Simulation summary

With HSE03, we obtain for CoNi₂Al₃ (P3̄m1, no. 164) a V/N of 11.6 Å3/atom.
Calculations on GeTiO₃ (R3̄, no. 148) with GGA-PBEsol yield a V/N of 14.0 Å3/atom.
Calculations on NbRh2Hg (I4/mmm) (-2% biaxial strain in the (001) plane) with GGA-PBEsol yield a V/N of 15.4 Å3/atom.
Calculations on RbInAsH (P3m1, no. 156) with MS2 yield a V/N of 26.2 Å3/atom.
As measured, unstrained LaCuO2 (R-3m) has a volume of 18.10 Å³/atom (diffraction). Calculations on delafossite LaCuO₂ (R3̄m, no. 166) (+1% strain applied along the [112̄0] axis) with r²SCAN yield a V/N of 18.2 Å3/atom.
With r²SCAN, we obtain for Li₂InGaSeTe₃ (P1, no. 1) (6 GPa) a V/N of 22.5 Å3/atom.
With rigid-ion Morse (force field), we obtain for MgSnO₃ (C2/m, no. 12) a V/N of 12.0 Å3/atom.
With GGA-PBEsol, we obtain for Ga₂Sb (P6₃/mmc, no. 194) a V/N of 21.3 Å3/atom.
With HSE, we obtain for HfNbSn (Fmm2, no. 42) a V/N of 20.2 Å3/atom.
Calculations on ZnTa₂N₄ (Fd3̄m, no. 227) with MACE-MPA-0 (machine-learned potential) yield a V/N of 12.0 Å3/atom.
Calculations on RbReCl₆ (R3̄, no. 148) ((101̄0) plane strained biaxially by +0.5%) with r²SCAN yield a V/N of 27.2 Å3/atom.
In the lab, Pb (Fm-3m) shows a volume of 30.32 Å³/atom (diffraction). With LAK, we obtain for fcc Pb a V/N of 34.9 Å3/atom.
Calculations on CrMoCo₈ (P4/m, no. 83) with GGA-PBEsol (remark: doubtful) yield a V/N of 10.7 Å3/atom.
With HSE06+D3(BJ), we obtain for As₄O₂S₂TeSe (Cm, no. 8) a V/N of 19.6 Å3/atom.
Calculations on Li₂TlBiI₄Br₂ (P1, no. 1) with r²SCAN yield a V/N of 38.2 Å3/atom.
In experiments on GeO2 (P42/mnm), the volume is 9.23 Å³/atom (diffraction). With MACE-MPA-0 (machine-learned potential), we obtain for rutile GeO₂ (P4₂/mnm, no. 136) a V/N of 9.7 Å3/atom.